Simulation summary

crystal; space group; case; theory; remark; enthalpy of formation [eV per atom]; observed
Al1 Ga2 S3; Cm; -; PET-OMAD-S+D3(BJ) (machine-learned potential); -; -0.8; -
Al2 As1 Ga3 In1 Sb5; P1; -; DFT-r2SCAN; -; -0.3; -
La2PbO5; Pbam; -; DFT (LDA); doubtful: it includes the strain energy of another functional's geometry; -2.9; -
Ba1 F6 V1; R-3; -; DFT-r2SCAN; -; -3.6; -
HfTaSe2Te2; P2/m; sheet, 1 layer; r2SCAN+D3(BJ); -; -0.8; -
Li4 Nb4 O1 S7; Cm; -; SOGGA; doubtful: it includes the strain energy of another functional's geometry; -1.5; -
Ca1 N2 Ta1; R-3m; -; PET-MAD-S 1.6 (machine-learned potential); -; -1.5; formation enthalpy -643.7 kJ/mol (powder, high-temperature oxide melt drop solution calorimetry)
Ir1 Si1 Ta1; Pnma; -; r2SCAN+D3(BJ); -; -0.9; -